First-principles data

compound	symmetry	method	result	experiment
BiTaO<sub>4</sub>	C2/c, no. 15	HSE06	mean atomic volume 14 Å³ per atom	BiTaO4 (Pnna): volume 13.72 Å³/atom (diffraction)
MnS	P6<sub>3</sub>/mmc, no. 194	r²SCAN	magnetic moment 0.0 μ_B/atom	-